Computed values

Q: What does N12-SX give for Ti₂CrCN₂ in Fmm2, No. 42 (at 8 GPa)?
A: The largest spin moment on one atom is 2.323 μB.

Q: What does r²SCAN give for Rb3FeH6 in Fm-3m?
A: The largest spin moment on one atom is 0.991 μB.

Task: estimate the HSE result for TiNbMo2O6 in R3.
Answer: largest spin moment on one atom 2.005 μB

Q: What does HSE give for Ca2CoWO6 in P21/c (spins ferromagnetic)?
A: The largest spin moment on one atom is 2.722 μB.

Task: estimate the r²SCAN result for Ba₂MnP₂O₈ in C2/m, No. 12.
Answer: largest spin moment on one atom 4.296 μB

Task: estimate the SCAN+rVV10 result for Sr₂IrO₄ in P2/m, No. 10.
Answer: largest spin moment on one atom 0.583 μB
Measurements on Sr2IrO4 (tetragonal layered perovskite, I41/acd) find an ordered moment of 0.36 μB (single crystal, for Ir, single-crystal neutron scattering).

Q: What does r²SCAN+rVV10 give for SrMnIn3 in Pm-3m?
A: The largest spin moment on one atom is 3.189 μB.

Q: What does HSE give for ZnNiO2 in Pmmm?
A: The largest spin moment on one atom is 1.701 μB.

Q: What does HSE12s give for NiRe₂O₈ in P-3, No. 147 (spins parallel)?
A: The largest spin moment on one atom is 1.793 μB.

Task: estimate the PBEsol+U+SOC result for Rb₂MoOCl₅ in I4mm, No. 107.
Answer: largest spin moment on one atom 1.004 μB and largest orbital moment on one atom, in size 0.043 μB

Q: What does r²SCAN give for FeMg₆Ge₂ in P-62m, No. 189 (remark: doubtful: the run may have ended in a false, metastable or unconverged electronic or spin state)?
A: The largest spin moment on one atom is 2.737 μB.

Q: What does HSE give for Ca2AlCrF10 in P-1?
A: The largest spin moment on one atom is 2.853 μB.

Q: What does HSE give for K2H4FeS2O10 in P-1?
A: The largest spin moment on one atom is 3.711 μB.

Task: estimate the PBEsol+U+SOC result for NaCrS₂ in P-3m1, No. 164.
Answer: largest spin moment on one atom 3.228 μB and largest orbital moment on one atom, in size 0.022 μB
Experimentally, NaCrS2 (O3-type layered, rhombohedral, R-3m) has an ordered moment of 3 μB (for Cr, quoted experimental value).

Task: estimate the HSE result for Rb2MnBr4 in Fmmm (+1% uniaxial strain along [001]).
Answer: largest spin moment on one atom 4.511 μB

Q: What does HSEsol give for Fe₂TlTe₃ in Cmcm, No. 63 (spins up-up-down-down)?
A: The largest spin moment on one atom is 2.938 μB.